Formula, Space group, Case, experiment, Theory, Calculated band-gap energy [eV]
ilmenite-type NaMnCl3, -, -, -, HSE06 hybrid DFT, 5.20
ZrTiHfS6, Cm, -, -, DD-r2SCANH, 1.28
WAs2, C2/m, (010) in-plane biaxial strain of -1.2%, -, HSE06 hybrid DFT, 0.00
ordered In0.25Ga0.75As, Amm2, -, "In0.25Ga0.75As (alloy, F-43m): band gap 1.18 eV (film, strained on GaAs, optical measurement)", r2SCAN+SOC, 0.32
ZrNbAlC, P-3m1, -, -, DFT (PBEsol), 0.00
Ba2IrBiO6, P-1, -, -, DFT-LDA, 0.00
Si4CGe3, Amm2, at 9 GPa, -, v2-sregTM, 0.00
N2Se3O, Cc, -, -, HISS+SOC, 2.48
Li2Ba2ZrS5, C2/m, -, -, TASK, 1.98
Ca2MgPAs, Cmc21, "+2.4% equibiaxial strain in (010), other strain components zero", -, DD-PBE0, 2.01
baddeleyite-type TiO2, -, applied [100]–[010] shear of +3%, unstrained TiO2 (phase not stated): band gap 3.05 eV (above 800 K), PBEsol+U, 2.64
La2CdCuSi2, P-6m2, -, -, vdW-DF3-opt2, 0.00
Pt2Ge3SeTe4, Imm2, -, -, HSE06 hybrid DFT, 0.00
TaSi, Pnma, uniaxially strained by -1% along [001], -, HSEsol+SOC, 0.00
BaBiO2Br, I4mm, -, -, GW (G0W0 from r2SCAN), 2.86
Mg2HgZnTeSe3, Pmm2, -, -, HSE06 hybrid DFT, 1.81
Li2InGaS4, I-4, at 8 GPa, -, HSE06 hybrid DFT, 4.13
Ag5Cu3, P4/mmm, uniaxially strained by +1.5% along [110], -, r2SCAN meta-GGA, 0.00
SrAg2Zn, R-3m, -, -, rev-vdW-DF2, 0.00
CdSnO3, Cmcm, cell parameters taken from SrSnO3, unstrained CdSnO3 (Pnma): band gap 3.0 eV (powder), N12, 0.30
Pd3InC, Pm-3m, -, -, vdW-DF3-opt2, 0.00
RbNaAu4P2, I-4, -, -, evGW0@r2SCAN, 0.69
Al3Si, Pm-3m, -, -, DFT (PBEsol), 0.00
MgCu2SnSe3Te, Cm, -, -, HSEsol+SOC, 0.85